Calculated properties

- In3Se4 (space group R-3m), wavelength: 633, thickness: 10: r2SCAN+rVV10 yellowness (b*) -8, chroma 8, planar-surface αs 62 %, light transmittance τv of a layer of thickness 10 nm under daylight illumination 60 %, hyperbolic bandwidth 0.81 eV, polarization contrast in reflectance at 633 nm 5 points
- C2H4B7N7(001) surface (space group Pm): r2SCAN+rVV10 specific surface energy 0.13 J/m^2
- Pb2Sb2O7 (space group P3121): DFT (r2SCAN) bulk modulus K 131 GPa
- MgGa(CN2)2(OH) (space group Cc): r2SCANh enthalpy of formation -0.64 eV per atom
- Tl5IBr8 (space group I-4): r2SCAN+rVV10 maximum acousto-optical figure of merit n⁶p²/(ρv³) for longitudinal sound waves 1163.42 10⁻¹⁵ s³/kg, Brillouin figure (n⁷p²/ρv)_max 4472 10⁻⁹ m² s/kg, pressure coefficient of the mean refractive index 153.31 10⁻³ per GPa, max. stress optical coefficient (SOC) 150.89 per TPa
- WZr6N8 (space group Fm-3m): DFT (r2SCAN) enthalpy of formation -1.65 eV per atom
- Bi2SnSb2 (space group P3m1), wavelength: 633, thickness: 10: r2SCAN+rVV10, from the optical spectrum free-carrier plasma energy 3.19 eV
- Hf2YK2O2N3(0001) surface (space group R-3m): DFT (r2SCAN) (remark: may be polar) specific surface energy 0.84 J/m^2
- Zn4InO8N (space group P21), carriers: electrons: HSE06 with spin-orbit coupling where it matters electron effective mass m* 0.55 m0
- Ti3Bi3O11 (space group Pn-3): DFT (PBEsol) enthalpy of formation -2.21 eV per atom
- Gd2GeO5 (space group P21/c): hybrid DFT (HSE06) computed band gap Eg 5.63 eV
- α-Na2Si2O5: DFT (r2SCAN) ion-clamped dielectric constant 2.27, lowest optic-mode frequency ω_opt,min 32 cm^-1, ω_max(Γ) with LO–TO splitting 1245 cm^-1, polar coupling factor 1/ε(∞) − 1/ε(0) 0.233
- ZnSb2O6 (space group P42/mnm): hybrid DFT (HSE06) computed band gap Eg 2.85 eV; vs lab value: band gap = 3.35 eV (powder, UV-vis diffuse reflectance)
- HfGeTe4 (space group Pm): hybrid DFT (HSE06) computed smallest valence-to-conduction band separation at the same k-point 0.92 eV
- Sb4SeS6 (space group P2): hybrid DFT (HSE06) computed band gap Eg 1.29 eV
- Y4Ba3O9 (space group R32): DFT (r2SCAN) shear modulus 50 GPa, Young's modulus E 131 GPa
- Be7SiN6 (space group Pmm2): DD-RSH-CAM computed band gap Eg 5.23 eV
- Hf4Al4C5 (space group P-6m2): DFT (r2SCAN) shear modulus 143 GPa, Young's modulus E 340 GPa
- Zn2SeS (space group R3m): r2SCAN+rVV10 shear modulus 32 GPa, Young's modulus E 85 GPa
- AlAg2BTe4 (space group I-4), temperature: 900, bands: hse06, carriers: electrons, doping: 19: AMSET without the carriers' screening of phonons (r2SCAN's bands fitted to HSE06's, with spin-orbit coupling) intrinsic electron–polar-phonon scattering rate at 900 K 86.6 per ps, AMSET-predicted Seebeck coefficient α at 900 K for 10¹⁹ cm⁻³ electron doping -404 μV/K
- ZnCu3S8 (space group R-3): r2SCAN, for the best-conducting or the mean polarisation lowest plasmon energy for the electric field along the most conductive direction or averaged over directions 1.66 eV
- Lu5Zr3Co16 (space group P-4m2): r2SCAN, Reuss's bound at 300 K bulk modulus (Reuss bound) at 300 K calculated with r²SCAN 127.4 GPa
- Rh2SrB2 (space group I4/mmm): DFT (PBEsol) enthalpy of formation -0.54 eV per atom
- NbTeS4 (space group Cmc21): r2SCAN, from the optical spectrum free-carrier plasma energy 3.20 eV